When MgMnSTe (space group P4/mmm, no. 123) is calculated with MS-B86bl (remark: not the ground state), the magnetic moment is 1.23 μB/atom.
We ran PET-OMat-S+D3(BJ) (machine-learned potential) on Kr (space group Im-3m, no. 229) and found that its volume is 52.2 Å³/atom.
When high-temperature tetragonal NbPO5 is calculated with r2SCAN, the volume is 12.1 Å³/atom. Measurements on NbPO5 (P4/n) find a volume of 11.97 Å³/atom (298 K, diffraction).
When ZnAl4As4Te (space group R3m, no. 160) is calculated with PBEsol, the lowest optical phonon at the zone centre (negative if imaginary) is 38.05 cm⁻¹.
We ran r2SCAN+D3(BJ) on C9F5N (space group P-1, no. 2) and found that its electron effective mass is 1.68 m_e.
When Cr4AgZnO8 (space group F-43m, no. 216) is calculated with PBEsol, the bulk modulus is 187 GPa.
We ran EAM (force field) on TiFe3Al2 (space group P4/mmm) and found that its shear modulus (Hill average) is 35.60 GPa, its Young's modulus (Hill average) is 93.94 GPa, its elastic constant C11 is 121.2 GPa, its elastic constant C12 is 78.05 GPa, its elastic constant C13 is 78.51 GPa and its elastic constant C33 is 87.25 GPa.
When Mg2Cd3S3Se2 (space group Imm2, no. 44) (+1% strain along the [001] axis, no transverse cell relaxation) is calculated with r2SCAN, the electron effective mass is 0.19 m_e.
We ran r2SCAN on V4C2InSn (space group P-6m2) (on the lattice of V4C2SnGe) and found that its mean distance to the nearest neighbour is 2.203 Å and its mean distance from the In site to its 6 nearest neighbours is 2.796 Å.
When BeAg2GeSe4 (space group Ama2, no. 40) is calculated with r2SCAN, the volume is 23.5 Å³/atom.
When La2Cu2S5 (space group P42/m) is calculated with PET-OMat-S (machine-learned potential), the shear modulus (Hill average) is 21.36 GPa, the Young's modulus (Hill average) is 57.78 GPa, the elastic constant C11 is 94.22 GPa, the elastic constant C12 is 54.42 GPa, the elastic constant C13 is 39.36 GPa and the elastic constant C33 is 135.9 GPa.
When CoTe5 (space group Cmmm, no. 65) is calculated with PBEsol, the formation energy is 0.02 eV/atom.
We ran PBEsol on RhCuAl (space group Fmmm, no. 69) and found that its density of states within about 0.2 eV of the Fermi level is 0.375 states/eV per atom.
We ran PBEsol on Ti2TaNbNi2Ga10 (space group I4/mmm, no. 139) and found that its density is 8.207 g/cm³, its mean distance to the nearest neighbour is 2.513 Å, its lattice constant a is 5.298 Å, its lattice constant c is 17.07 Å and its mean distance from the Ga site to its 12 nearest neighbours is 2.791 Å.
We ran HSE06+D3 on Sc6S2Se2Te5 (space group C2/m, no. 12) (P = 1.5 GPa) and found that its calculated band gap is 1.06 eV.
When Ga3Al4P6As (space group R3m, no. 160) is calculated with MACE-MPA-0 (machine-learned potential), the volume is 21.2 Å³/atom.
We ran MACE-MPA-0 (machine-learned potential) on MnIn (space group P4/mmm) and found that its formation energy is 0.18 eV/atom.
When NbMo3Se6Te2 (space group P3m1, no. 156) (biaxially strained by +1.6% in the (0001) plane) is calculated with LDA (remark: doubtful: the average over energy may be far from the value at the Fermi level itself, and can even change the other way), the density of states within about 0.4 eV of the Fermi level is 0.245 states/eV per atom.
When BaPbHgO2Cl2 (space group Cm, no. 8) is calculated with MACE-MPA-0 (machine-learned potential), the formation energy is -1.67 eV/atom.
We ran LDA on CSe2 (space group Pa-3) and found that its hole mass (harmonic mean over directions) is 1.214 m_e.
When In2Sb2S3Te3 (space group P2/m) is calculated with r2SCAN+D3(BJ), the density of states within about 0.2 eV of the Fermi level is 0.217 states/eV per atom.
We ran r2SCAN on YZrTiNi9 (space group R3m, no. 160) (biaxially strained by +1% in the (0001) plane) and found that its density of states within about 0.4 eV of the Fermi level is 1.037 states/eV per atom, its energy relative to the unstrained cell is 2.740 meV/atom and its mean in-plane stress, positive in tension is 3.209 GPa.
When ScHfIn4 (space group F-43m, no. 216) is calculated with LAK, the calculated band gap is 0.00 eV.
When CrRh (space group Pmma, no. 51) (applied [010]–[001] shear of +3.6%) is calculated with PET-OMat-S (machine-learned potential), the energy relative to the unstrained cell is 4.253 meV/atom and the shear stress is 3.092 GPa.
When Be2Cd3SSe4 (space group Imm2, no. 44) is calculated with PBEsol, the transverse speed of sound in a polycrystal is 2.188 km/s and the elastic Debye temperature is 258.5 K.
We ran r2SCAN on Fe2Ni (space group P-3m1) (-3% biaxial strain in the (11-20) plane) and found that its calculated band gap is 0.00 eV.
When fcc Ar (space group Fm-3m) is calculated with HISS, the calculated band gap is 11.06 eV. Experimentally, it has a band gap of 14.2 eV (fcc).
We ran rev-vdW-DF2 on GeSi2C3 (space group P3m1, no. 156) and found that its volume is 11.7 Å³/atom.
We ran TPSS on Hf3Pt (space group Pm-3n, no. 223) and found that its volume is 19.3 Å³/atom.
When zincblende BeS is calculated with PBEsol+D3(BJ), the hole mass (harmonic mean over directions) is 0.446 m_e.
We ran MACE-MPA-0 (machine-learned potential) on Fe3CoPd4 (space group C2/m, no. 12) (remark: without LO-TO splitting) and found that its highest zone-center phonon is 207 cm-1.
We ran rVV10 on C40H42 (space group P-1) and found that its lattice constant a is 6.287 Å, its lattice constant b is 9.257 Å, its lattice constant c is 13.65 Å, its density is 1.198 g/cm³, its mean distance to the nearest neighbour is 1.135 Å and its shortest distance from C to its first shell of neighbours is 1.088 Å. In the lab, it shows a = 6.584, b = 9.219, c = 13.54 Å (single crystal, 100 K, single-crystal X-ray diffraction, on the paper's own axes).